Experiment gives InSe (P63/mmc) a band gap of 1.28 eV.
Q: What does HSE06+D3 give for β-InSe (space group P63/mmc)?
A: The calculated bandgap energy is 1.21 eV.

Q: What does DFT-HSE06 give for (NO2)SbF6 (space group Cmmm, orthorhombic)?
A: The calculated bandgap energy is 6.08 eV.

Task: estimate the r2SCAN+rVV10 result for K2HgSnTe4 (space group I-42m, tetragonal).
Answer: calculated bandgap energy 0.68 eV

Task: estimate the DFT-HSE06 result for ordered TlSe0.5S0.5 (space group Fmmm, orthorhombic).
Answer: calculated bandgap energy 0.69 eV

Task: estimate the DFT-HSE06 result for Al4Rh2O9 (space group P-3c1, trigonal).
Answer: calculated bandgap energy 3.82 eV

Experimentally, NH4H2PO4 (I-42d) has an optical gap of 6.8 eV (approximate one-photon absorption edge).
Task: estimate the DFT-HSE06 result for orthorhombic NH4H2PO4.
Answer: calculated bandgap energy 7.16 eV

When In0.25Ga0.75Sb (alloy, F-43m) is measured, the band gap is 0.5 eV (polycrystal, 300 K, electrical and optical).
Task: estimate the DFT-HSE06 result for ordered In0.25Ga0.75Sb (space group P-43m, cubic).
Answer: calculated bandgap energy 0.44 eV

Q: What does DFT-HSE06 give for PrBO3 (space group P21/m) (remark: 4f levels left out)?
A: The calculated bandgap energy is 5.98 eV.

Task: estimate the DFT-HSE06 result for KAuS (space group Pnma, orthorhombic).
Answer: calculated bandgap energy 2.93 eV

Task: estimate the DFT-HSE06 result for LaBi3Ge3Se3S9 (space group Cc, monoclinic).
Answer: calculated bandgap energy 2.19 eV

Q: What does DFT-r2SCAN give for Li6SnGe (space group P4/mmm)?
A: The calculated bandgap energy is 0.00 eV.

Q: What does DFT-HSE06 give for alpha-NdB3O6 (remark: 4f levels left out)?
A: The calculated bandgap energy is 7.39 eV.

Task: estimate the DFT-r2SCAN result for Co3PtH2 (space group R-3m, rhombohedral).
Answer: calculated bandgap energy 0.00 eV

Task: estimate the DD-r2SCANH with spin-orbit coupling result for TlYS2 (space group R-3m, rhombohedral).
Answer: calculated bandgap energy 2.32 eV

Q: What does DFT-HSE06 give for MgIn2SnO6 (space group Ibca, orthorhombic)?
A: The calculated bandgap energy is 3.16 eV.

Task: estimate the DFT-HSE06 result for Sr2AgInP2H2 (space group Pccm).
Answer: calculated bandgap energy 1.91 eV

Q: What does r2SCAN+rVV10 give for Pt4Hf3S14 (space group P-3, trigonal)?
A: The calculated bandgap energy is 1.26 eV.

Q: What does DFT-HSE06 give for Mg3(SO4)2(OH)2 (space group P43212, tetragonal)?
A: The calculated bandgap energy is 7.77 eV.

Q: What does r2SCAN+rVV10 give for RbNbSe2 (space group P63/mmc, hexagonal)?
A: The calculated bandgap energy is 0.89 eV.

Measurements on Zn3As2 (phase not stated) find a band gap of 0.9 eV.
Task: estimate the DFT-HSE06 result for Zn3As2 (space group Cmmm, orthorhombic).
Answer: calculated bandgap energy 0.00 eV

Task: estimate the DFT-HSE06 result for Pb4MgSe5 (space group I4/m).
Answer: calculated bandgap energy 1.29 eV

As measured, BiOI (P4/nmm) has a band gap of 1.89 eV (298 K, indirect, optical absorption).
Task: estimate the DFT-HSE06 result for tetragonal BiOI (space group P4/nmm).
Answer: calculated bandgap energy 2.29 eV

Q: What does DFT-r2SCAN give for VTc6Ge (space group P4/mmm, tetragonal) (NSP calculation)?
A: The calculated bandgap energy is 0.00 eV.

Q: What does DFT-r2SCAN give for LaB3O6 (space group C2/c, monoclinic)?
A: The calculated bandgap energy is 5.43 eV.